Computed values

## BiSbSeTe2, 2D sheet
HSE06 results
calculated max. energy gap near E_F: 1.212 eV
calculated occupied-unoccupied gap: 1.212 eV

## fcc copper
r2SCAN results
density of states within about 0.4 eV of the Fermi energy: 0.301 states/eV per atom

## B2 MgAu (space group #221)
PBEsol results
remark: doubtful
density of states within about 0.4 eV of the Fermi energy: 0.314 states/eV per atom

## monoclinic Ga4As3P (space group #8), point defect v_{Ga}^0 (site 2 of 4), 32-atom simulation cell, with respect to the elemental phases
MACE-MPA-0 (machine-learned potential) results
E_form: 2.79 eV

## trigonal lead bromide (space group #156), 2D sheet, 2-layer-thick film
r²SCAN+rVV10 results
electron affinity: 4.15 eV

## monoclinic PdNi7Ge4Si4 (space group #6)
vdW-DF2 results
density of states within about 0.4 eV of the Fermi energy: 0.309 states/eV per atom

## W2MoSi6, slab model of the (100) surface, thickness ≈ 12 Å, indexed as {112} in the underlying tetragonal cell, Ge substituted for the outermost Si
RPBE results
density of states within about 0.2 eV of the Fermi energy: 0.353 states/eV per atom

## InGaSb2, slab model of the (11-20) surface, t ≈ 9 Å, outermost Sb atoms replaced with P
PBEsol results
ionization potential (IP): 4.99 eV

## orthorhombic Ga5As4Sb(100) slab (space group #44), d_slab = 4.1 Å
PBEsol results
surface energy γ: 0.54 J/m^2

## tetragonal SiGeC2(100) slab (space group #115), 4.7 Å film with H-terminated surfaces
PBEsol results
electron affinity: 2.32 eV

## orthorhombic PtPdGeSi (space group #31)
r²SCAN+rVV10 results
remark: doubtful: it includes the strain energy of another functional's geometry
formation enthalpy: -0.55 eV/atom

## orthorhombic YSc3InN5(010) slab (space group #44), d_slab = 4.6 Å
r2SCAN results
ionization potential (IP): 3.75 eV

## roquesite (copper indium sulfide), point defect Zn_{Cu}, 1 out of 8
PBE results
lattice parameter along the a axis: 5.608 angstrom
cell parameter along the c axis: 11.31 angstrom
average bond length at the dopant site (4 nearest neighbors): 2.386 angstrom
per-atom volume change ΔV/V_0: 1.609 %

## Mg2Cd2HgTeSe4 (space group C2), (100) surface, 19.4 Å film
PBEsol results
remark: doubtful: the cells may differ in a second way, such as a distortion that only some of them made, so their differences needn't come from the stated change
calculated minimum direct band gap: 0.883 eV

## monoclinic BaSrC4N4S4 (space group #5)
SCAN results
remark: doubtful: it includes the strain energy of another functional's geometry
formation enthalpy: -0.63 eV/atom

## triclinic CdZnNbVO7 (space group #1)
PET-OMat-S (machine-learned potential) results
Debye temperature from elastic wave velocities: 330.8 K

## orthorhombic InGaAlAs3(100) slab (space group #44), d_slab = 4.1 Å
PBEsol+D3 results
remark: doubtful: it includes the strain energy of another functional's geometry
surface energy γ: 0.71 J/m^2

## monoclinic HfZrCoNi3Si4 (space group #3)
r²SCAN+rVV10 results
calculated bandgap energy: 0.00 eV

## PtNiGeSi (space group P4mm)
PBE results
remark: doubtful
density of states within about 0.2 eV of the Fermi energy: 0.224 states/eV per atom

## wurtzite InN (space group P63mc), (11-20) surface, 5.3 Å film
PBEsol results
ionization potential (IP): 5.28 eV

## Mn2V2O7 (space group C2/m)
PET-OMat-S (machine-learned potential) results
cell volume per atom: 13.3 Å^3/atom
observed: volume = 12.85 Å³/atom (diffraction)

## orthorhombic TiVCo2Si2(100) slab (space group #31), d_slab = 7.2 Å
MACE-MPA-0 (machine-learned potential) results
surface energy γ: 2.65 J/m^2

## monoclinic Y3LuO6 (space group #8)
PBE results
m_e*: 0.83 m0

## orthorhombic HfTiSi2 (space group #31)
SevenNet-l3i5 (machine-learned potential) results
cell volume per atom: 16.1 Å^3/atom